{"formula": "C14H22Cl2Cu2N4O2", "sg": "P-1, no. 2", "case": "under 6 GPa pressure", "xc": "HSE06+D3(BJ)", "remark": "doubtful: the cell isn't fully relaxed", "volume per atom [A^3/atom]": 7.5, "experiment": "C14H22Cl2Cu2N4O2 (P-1) at ambient pressure: volume 9.98 Å³/atom (293 K, diffraction)"}
{"formula": "Sn2LaPt", "sg": "Cmcm, no. 63", "xc": "r²SCAN", "density of states N(E) averaged over approximately EF ± 0.2 eV [states/eV per atom]": 0.372}
{"formula": "AuRuNiSi3", "sg": "Pm", "xc": "HSE", "volume per atom [A^3/atom]": 13.5}
{"formula": "Na3PS4", "sg": "Pmn21", "xc": "M06", "computed band gap Eg [eV]": 4.48, "experiment": "Na3PS4 (P-421c): band gap 4.05 eV (powder, UV-vis diffuse reflectance)"}
{"formula": "HgF", "sg": "I4/mmm", "case": "at 1.5 GPa", "xc": "r²SCAN+D3(BJ)", "volume per atom [A^3/atom]": 17.5, "experiment": "HgF (I4/mmm) at ambient pressure: volume 18.25 Å³/atom (diffraction)"}
{"formula": "Nb6Ti7", "sg": "R-3m, no. 166", "xc": "PET-OMat-S (machine-learned potential)", "lowest Γ-point phonon frequency excluding acoustic modes (imaginary reported as negative) [cm-1]": -35.13}
{"formula": "Ti2RuGe2", "sg": "P4/mbm", "xc": "GGA-PBEsol", "bulk modulus [GPa]": 171}
{"formula": "PtO", "sg": "P42/m, no. 84", "xc": "DFT-LDA", "remark": "doubtful: it includes the strain energy of another functional's geometry", "formation energy from the elements [eV/atom]": -0.41, "experiment": "PtO (P42/mmc): formation enthalpy -71.18 kJ/mol, or -0.3689 eV/atom (298 K)"}
{"formula": "LaYFe2CSi2", "sg": "Cm, no. 8", "xc": "HSE12", "computed band gap Eg [eV]": 0.00}
{"formula": "Cu2MnGaSe4", "sg": "I-42m, no. 121", "xc": "GGA-PBEsol", "density of states N(E) averaged over approximately EF ± 0.2 eV [states/eV per atom]": 0.320, "spin polarisation near the Fermi level [%]": 98.13, "maximum site-projected spin moment [μ_B]": 3.842}
{"formula": "TaWMo2C4", "sg": "P3m1, no. 156", "case": "under 1.5 GPa pressure", "xc": "DFT-LDA", "density of states N(E) averaged over approximately EF ± 0.2 eV [states/eV per atom]": 0.347}
{"formula": "Pb3Te2Br2", "sg": "C2/m", "case": "-0.75% biaxial strain in the (001) plane", "xc": "r²SCAN", "longest Pb–neighbour distance in the first coordination sphere [Å]": 3.338, "out-of-plane strain normal to (001) [%]": 0.265}
{"formula": "SrCo3", "sg": "R-3m", "xc": "HSE12s", "remark": "doubtful", "volume per atom [A^3/atom]": 22.9}
{"formula": "TaNbZn6", "sg": "P4/mmm", "xc": "GGA-PBEsol", "lowest Γ-point phonon frequency excluding acoustic modes (imaginary reported as negative) [cm-1]": 117.7}
{"formula": "PbZrO3", "sg": "P4mm, no. 99", "case": "in the PbSnO3 lattice", "xc": "r²SCAN", "remark": "doubtful", "hole effective mass (harmonic mean over directions) [m0]": 0.547}
{"formula": "CaInGaTe4", "sg": "I-4, no. 82", "xc": "GGA-PBEsol", "electron band mass [m0]": 0.22}